Computed values

[the Bethe-Salpeter equation (on r2SCAN's bands)] delafossite CuO2Sc (R-3m, #166): lowest singlet exciton binding energy from the Bethe–Salpeter equation = 0.280 eV, energy offset ΔE of the lowest optically bright exciton from the lowest singlet state = 0.000 meV, first bright exciton's total oscillator strength = 3.68 per nm³, lowest bright exciton oscillator strength for optimally polarised light = 5.5 per nm³; vs experiment: exciton binding 0.38 eV (the top of a reported range from 0.3 eV)
[the Bethe-Salpeter equation (on r2SCAN's bands)] B4BeLiN5 (Cmcm, #63): lowest singlet exciton binding energy from the Bethe–Salpeter equation = 0.863 eV, energy offset ΔE of the lowest optically bright exciton from the lowest singlet state = 75 meV, energy of the first non-dark singlet exciton relative to the lowest singlet = 75 meV, first bright exciton's total oscillator strength = 8.20 per nm³, lowest bright exciton oscillator strength for optimally polarised light = 24.6 per nm³, E(S_1) − E(T_1) = 134.3 meV
[the Bethe-Salpeter equation (on r2SCAN's bands)] potassium beryllium arsenide KBeAs (C2/m, #12): lowest singlet exciton binding energy from the Bethe–Salpeter equation = 0.183 eV, energy offset ΔE of the lowest optically bright exciton from the lowest singlet state = 0.000 meV, energy of the first non-dark singlet exciton relative to the lowest singlet = 0.000 meV, E(S_1) − E(T_1) = 7.4 meV
[the Bethe-Salpeter equation (on r2SCAN's bands)] Li3NbO4 (I-43m), gap: G0W0: lowest singlet exciton binding energy from the Bethe–Salpeter equation = 1.295 eV, energy of the first non-dark singlet exciton relative to the lowest singlet = 190 meV, E(S_1) − E(T_1) = 432.7 meV
[the Bethe-Salpeter equation (on r2SCAN's bands)] copper scandium chloride CuScCl4 (Pc, #7): lowest singlet exciton binding energy from the Bethe–Salpeter equation = 1.063 eV, energy offset ΔE of the lowest optically bright exciton from the lowest singlet state = 197 meV, first bright exciton's total oscillator strength = 0.57 per nm³, lowest bright exciton oscillator strength for optimally polarised light = 1.7 per nm³, E(S_1) − E(T_1) = 65.2 meV
[the Bethe-Salpeter equation (on r2SCAN's bands)] cesium tin bromide CsSnBr3 (Cmc21, #36): lowest singlet exciton binding energy from the Bethe–Salpeter equation = 0.820 eV, energy offset ΔE of the lowest optically bright exciton from the lowest singlet state = 117 meV, first bright exciton's total oscillator strength = 0.45 per nm³, E(S_1) − E(T_1) = 621.0 meV
[the Bethe-Salpeter equation (on r2SCAN's bands)] C5H4O3N4 (P1, #1): lowest singlet exciton binding energy from the Bethe–Salpeter equation = 1.379 eV, energy offset ΔE of the lowest optically bright exciton from the lowest singlet state = 0.000 meV, first bright exciton's total oscillator strength = 1.94 per nm³, lowest bright exciton oscillator strength for optimally polarised light = 5.8 per nm³, lowest-exciton singlet-triplet energy gap ΔE_ST = 1318.3 meV
[the Bethe-Salpeter equation (on r2SCAN's bands)] brucite (H2MgO2): lowest singlet exciton binding energy from the Bethe–Salpeter equation = 0.914 eV, energy offset ΔE of the lowest optically bright exciton from the lowest singlet state = 0.000 meV, first bright exciton's total oscillator strength = 5.27 per nm³, lowest bright exciton oscillator strength for optimally polarised light = 7.9 per nm³, E(S_1) − E(T_1) = 202.4 meV